rev-vdW-DF2 run on TaS2, sheet finished: average DOS within approximately ±0.2 eV of the Fermi level = 0.752 states/eV per atom, mean in-plane stiffness (2D Young's modulus) = 110.6 N/m
PBEsol run on WHfS4, atomically thin sheet, on the lattice of WMoS4 finished: average DOS within approximately ±0.2 eV of the Fermi level = 0.457 states/eV per atom
PBEsol run on Sb4AlP2As3 in I-4m2, tetragonal finished: average DOS within approximately ±0.2 eV of the Fermi level = 0.393 states/eV per atom
revPBE run on Sr2RuNbO6 in I4/m finished: average DOS within approximately ±0.2 eV of the Fermi level = 0.337 states/eV per atom, spin polarization P close to the Fermi level = -88.04 %, highest spin magnetic moment among all atomic sites = 0.744 Bohr magnetons
LDA (VWN) run on MoReTe4 in P-6m2, hexagonal finished: average DOS within approximately ±0.2 eV of the Fermi level = 0.667 states/eV per atom, highest spin magnetic moment among all atomic sites = 0.001 Bohr magnetons
LDA run on Cu (copper) finished: average DOS within approximately ±0.2 eV of the Fermi level = 0.279 states/eV per atom, average vF = 11.47 10⁵ m/s, shear modulus (VRH average) = 71.37 GPa, VRH Young's modulus = 191.6 GPa, C11 = 248.7 GPa, C12 = 179.6 GPa [experimental value: shear modulus 45.5 GPa (polycrystal, 293 K), Young's modulus 129.8 GPa (isotropic), C11 176.2 GPa (0 K, adiabatic), C12 121.4 GPa (cubic, single crystal, 298 K)]
rSCAN run on NaBaNbBiO6 in F-43m, cubic, at 8 GPa finished: average DOS within approximately ±0.2 eV of the Fermi level = 0.158 states/eV per atom
MS2 run on RhCo in R-3m, rhombohedral finished: average DOS within approximately ±0.2 eV of the Fermi level = 1.285 states/eV per atom, average vF = 3.668 10⁵ m/s, spin polarization P close to the Fermi level = -43.51 %, highest spin magnetic moment among all atomic sites = 2.063 Bohr magnetons
PBE run on rock-salt ZrC in Fm-3m, +1.5% uniaxial strain along [001] finished: average DOS within approximately ±0.2 eV of the Fermi level = 0.154 states/eV per atom, average vF = 5.528 10⁵ m/s, strain energy = 3.574 meV/atom, applied uniaxial stress (σ > 0 for tension) = 5.881 GPa
vdW-DF-cx run on Ge2SiC in Cm, +4.5% uniaxial strain along [001] finished: average DOS within approximately ±0.2 eV of the Fermi level = 0.108 states/eV per atom
PBEsol run on beta-iron monoboride, -2.25% biaxial strain in the (001) plane finished: average DOS within approximately ±0.2 eV of the Fermi level = 0.794 states/eV per atom, spin polarization P close to the Fermi level = -73.68 %, highest spin magnetic moment among all atomic sites = 1.206 Bohr magnetons [experimental value: unstrained FeB (Pnma): ordered moment 1.1 μB (for Fe, 4 K, magnetisation)]
PBE run on CoRuSi2 in P4/mmm, tetragonal finished: average DOS within approximately ±0.2 eV of the Fermi level = 0.451 states/eV per atom, average vF = 3.924 10⁵ m/s
PBEsol run on Ti2Mo3Ni in P3m1, trigonal, at 10 GPa finished: average DOS within approximately ±0.2 eV of the Fermi level = 1.099 states/eV per atom
WC run on Cu3Au-type TiZn3 finished: average DOS within approximately ±0.2 eV of the Fermi level = 0.766 states/eV per atom, average vF = 3.658 10⁵ m/s
PBE run on ordered CoGe0.4Si0.6 in P4/mmm, tetragonal, +1% biaxial strain in the (001) plane finished: average DOS within approximately ±0.2 eV of the Fermi level = 0.630 states/eV per atom, spin polarization P close to the Fermi level = -33.66 %, highest spin magnetic moment among all atomic sites = 0.670 Bohr magnetons, strain energy = 1.590 meV/atom, half-trace of the in-plane stress tensor (compression negative) = 1.969 GPa
PBEsol run on GeC (germanium carbide) in Cm, monoclinic, -1.2% uniaxial strain along [010] finished: average DOS within approximately ±0.2 eV of the Fermi level = 0.153 states/eV per atom, strain energy = 1.974 meV/atom, applied uniaxial stress (σ > 0 for tension) = -3.802 GPa